## Hf2Zr3TiIn2 (Fmmm)
BEEF-vdW results
volume: 22 Å³/atom

## CaNi4B (P6/mmm), Al substituting for B, 1 in 6
r²SCAN results
lattice constant a: 5.003 Å
lattice constant c: 6.917 Å
mean distance from the doped site to its 6 nearest neighbours: 2.261 Å
change in volume per atom: 2.438 %

## PtTa2S6 (C2/m), Sb substituting for S (site 2 of 3), 1 in 18
MACE-MPA-0 (machine-learned potential) results
remark: doubtful: it includes the strain energy of another functional's geometry
substitution energy: 1.2 eV

## Ni6ZnGa8 (No. 148), V_Ga^{×} (6-fold site), 30 atoms/cell
GGA-PBEsol results
density of states within about 0.4 eV of the Fermi level: 0.424 states/eV per atom

## NaPSe3 (No. 12), (010) surface plane, 7.7 Å thick layer
HSE results
ionization energy: 5.1 eV

## RhPdAs, (100) film, about 8 Å thick (on the ordered crystal's own axes), with Ir for the outermost Rh
GGA-PBEsol results
density of states within about 0.2 eV of the Fermi level: 0.561 states/eV per atom

## NbFeNi2 (No. 139), (100) surface plane, 5.4 Å thick layer
GGA-PBEsol results
density of states within about 0.2 eV of the Fermi level: 1.091 states/eV per atom
spin polarisation near the Fermi level: -24.62 %
largest spin moment on one atom: 2.849 μB

## KRhO2 (No. 166), Pt_Rh, substituted fraction x = 1/7
vdW-DF2 results
substitution energy: 1.8 eV

## Ta5NbW3Ru3 (Pm), neutral Ru vacancy (site 1 of 3), 24-atom cell, from the pure elements
HSE results
remark: doubtful: it includes the strain energy of another functional's geometry
defect formation energy: 3.8 eV

## Zr3AlC2 MAX phase
r2SCAN-L results
density of states within about 0.4 eV of the Fermi level: 0.287 states/eV per atom

## ScHfIrPd (No. 216), (110) surface plane, 9.2 Å thick layer
PET-OMat-S (machine-learned potential) results
surface energy: 1.3 J/m2

## Mn3Co4Ga (No. 139)
r²SCAN results
net moment: 1.5 μB/atom

## Zr2Pd9Cu (P4/mmm), Ti substituting for Zr, 1 in 4
HSE results
substitution energy: 1.0 eV

## 4H-GeC
PET-MAD-S 1.6+D3(BJ) (machine-learned potential) results
volume: 12 Å³/atom

## Sc2TiO5 (No. 63), (001) surface plane, 10.0 Å thick layer
HSE12s results
calculated band gap: 5.7 eV

## η-UO3, (100) surface plane, 10.4 Å thick layer
HSE results
electron affinity: 4.3 eV

## Au2AgIn (No. 119), (100) surface plane, 8.2 Å thick layer
HSE results
remark: doubtful: it includes the strain energy of another functional's geometry
surface energy: 0.9 J/m2

## Pt3Ni7 (C2/m), (100) surface, 12.8 Å film
r²SCAN results
work function: 4.6 eV

## TaMo3 (No. 225), (110) surface plane, 11.2 Å thick layer
EAM (force field) results
surface energy: 2.2 J/m2

## CoAg3Al3 (No. 160), (11-20) surface plane, 5.7 Å thick layer
r²SCAN results
net moment: 0.2 μB/atom

## Ca2CoNaN (No. 123)
GGA-PBEsol results
volume: 19 Å³/atom

## Nb3Ni5Sb5 (No. 5), Ni_Nb^{×} (site 2 of 2), 26-atom host supercell, chemical potentials taken from the elemental phases
PET-OMat-S (machine-learned potential) results
defect formation energy: 1.6 eV

## Ba2UNiO6 (No. 225)
PBEsol+U results
shear modulus (Hill average): 56.01 GPa
Young's modulus (Hill average): 146.8 GPa
elastic constant C11: 200.1 GPa
elastic constant C12: 93.20 GPa
elastic constant C44: 57.80 GPa
largest spin moment on one atom: 1.435 μB

## CaZn4Al2 (I4/mmm)
r2SCAN+D3(BJ)-ATM results
density of states within about 0.2 eV of the Fermi level: 0.380 states/eV per atom

## TiAl2 (No. 65), Cd_Al (site 1 of 3), substituted fraction x = 1/24
r²SCAN results
lattice constant a: 3.933 Å
lattice constant b: 12.14 Å
lattice constant c: 3.984 Å
mean distance from the doped site to its 12 nearest neighbours: 2.850 Å
change in volume per atom: 0.989 %

## Y2ScGe2 (P4/mbm), (100) surface, 10.9 Å film
HSE results
work function: 3.0 eV

## CeY3S6 (No. 11), (010) surface plane, 3.9 Å thick layer
r²SCAN results
ionization energy: 4.6 eV

## BaIrS2 (Cmcm)
GGA-PBEsol results
energy of formation: -1.1 eV/atom

## Sc2ZrPd3 (P4/mmm)
optB88-vdW results
density of states within about 0.2 eV of the Fermi level: 0.881 states/eV per atom

## ilmenite-type ZnSnO3 (No. 148), (0001) surface plane, 9.4 Å thick layer
HSE06@PBE results
calculated smallest direct gap: 3.860 eV
measured: bulk ZnSnO3 (R-3): band gap = 3.7 eV (powder, optical absorption)

## Ta5Pt (No. 65)
MGGAC results
calculated band gap: 0.0 eV

## CV2 (P-3m1), In substituting for V, 1 in 18
r²SCAN results
lattice constant a: 2.902 Å
lattice constant c: 4.556 Å
mean distance from the doped site to its 3 nearest neighbours: 2.293 Å
change in volume per atom: 3.019 %